Mg4MnO5 (I4/mmm, tetragonal) (ε_biax = +2% in the (001) plane) was studied in rigid-ion Morse (force field), where its strain energy per atom equals 6.857 meV per atom and its direction-averaged in-plane stress σip (positive for tension) equals 5.331 GPa. Within EAM (force field), PdFe5 (P-6m2, hexagonal) is found to have an incompressibility of 117 GPa. Within PBE+U, Gd2NiB10 (Pbam) is found to have a net spin moment of 0.0 μB/atom. Within SCAN, IrCoNi2Si4 (Pm) (+1.2% biaxial strain in the (001) plane) is found to have an electronic DOS in a window of about ±0.2 eV centered on the Fermi energy of 0.324 states/eV per atom. ordered Sn0.25Si0.75O2 (Pmmm, orthorhombic) (ε_biax = -2% in the (001) plane) was studied in GGA-PBEsol, where its d_max from Si to its first coordination shell equals 1.910 Å and its out-of-plane strain normal to (001) equals 0.535 %. fcc gold was studied in GGA-PBE, where its incompressibility equals 140 GPa. Experiment gives Au (Fm-3m) a bulk modulus of 172.5 GPa (single crystal, 300 K, ultrasonic pulse-echo). Within GGA-PBEsol, 4H-germanium (ε_biax = +2% in the (0001) plane) is found to have an a-axis length of 4.098 Å, a c of 13.06 Å, a ρ of 5.082 g cm⁻³, a nearest-neighbor distance averaged over all atoms of 2.474 Å, a shortest center-to-vertex distance in the Ge coordination polyhedron of 2.460 Å and a d_max from Ge to its first coordination shell of 2.494 Å. As measured, unstrained Ge (4-layer polytype, P63/mmc) has a = 3.99, c = 13.107 Å (powder X-ray diffraction refinement). As measured, unstrained Ge (diamond, Fd-3m) has a density of 5.32 g/cm³ (298 K). Within PBE+D3(BJ), WMoS3Te (P3m1, trigonal) (ε_biax = +1.6% in the (0001) plane) is found to have a calculated energy band gap of 0.2 eV. Ba3HfZr2O9 (Cmmm, orthorhombic) (ε_biax = +1.5% in the (001) plane) was studied in PET-OMAD-S (machine-learned potential), where its mean atomic volume equals 15 A^3/atom. Sn9C (Cm, monoclinic) was studied in GGA-PBEsol, where its mean atomic volume equals 30 A^3/atom. Within PBE+D3(BJ), AgSbF2Br2 (P4mm, tetragonal) (ε_biax = -1% in the (001) plane) is found to have a mean atomic volume of 21 A^3/atom. Li2CdSiTe4 (I-4, tetragonal) was studied in GGA-PBEsol (remark: doubtful: it includes the strain energy of another functional's geometry), where its formation energy equals -0.5 eV/atom. Within HSE06@PBE, tricesium bismuthide (Fm-3m, cubic) (external pressure of 2 GPa) is found to have a calculated energy band gap of 1.4 eV. Experiment gives Cs3Bi (phase not stated) at ambient pressure a band gap of 0.5 eV. FeCoB (Fmmm, orthorhombic) was studied in PW91, where its net spin moment equals 1.0 μB/atom. AlYO3 (P3m1, trigonal) (external pressure of 10 GPa) was studied in GGA-PBEsol, where its orientationally averaged effective hole mass (harmonic average) equals 1.226 m0. Within LAK, YScTaNbO8 (P2, monoclinic) is found to have an orientationally averaged effective hole mass (harmonic average) of 2.070 m0. MnNiP (P-62m, hexagonal) (ε_biax = +1.6% in the (11-20) plane) was studied in GGA-PBE, where its calculated energy band gap equals 0.0 eV. Within optB88-vdW, Pb4Sn2Bi2O13 (Imm2, orthorhombic) is found to have a mean atomic volume of 16 A^3/atom. Within GGA-PBE, chlorargyrite (silver monochloride) (external pressure of 4 GPa) is found to have an orientationally averaged effective hole mass (harmonic average) of 0.641 m0. TiTa (Cmmm) (+0.5% biaxial strain in the (010) plane) was studied in PET-OMAD-S (machine-learned potential), where its mean atomic volume equals 17 A^3/atom. Within PBE+D3(BJ), TaMoAs2Cl2 (Cm, monoclinic) (-2.4% [001] uniaxial strain) is found to have an electronic DOS in a window of about ±0.2 eV centered on the Fermi energy of 0.492 states/eV per atom, a strain energy per atom of 6.202 meV per atom and a stress along the uniaxial loading direction (positive for tension) of -4.193 GPa. Within PET-MAD-S 1.6+D3(BJ) (machine-learned potential), aluminum orthotantalate (C2/m, monoclinic) (ε_biax = -0.75% in the (001) plane) is found to have a strain energy per atom of 1.701 meV per atom and a direction-averaged in-plane stress σip (positive for tension) of -3.161 GPa. In2AuSb3 (Imm2, orthorhombic) was studied in PET-OMat-S (machine-learned potential), where its shear modulus (VRH average) equals 4.05 GPa, its VRH-averaged elastic modulus E equals 11.77 GPa, its Poisson's ratio (Voigt–Reuss–Hill average) equals 0.451, its speed of sound (longitudinal, polycrystalline) equals 2.671 km s⁻¹, its transverse sound velocity vt of the polycrystalline aggregate equals 0.796 km s⁻¹ and its Debye temperature from elastic wave velocities equals 83.19 K. Within r²SCAN, Ca4GeN4 (P21/c) (+3% biaxial strain in the (010) plane, other dimensions held) is found to have an electron band mass of 0.35 m0.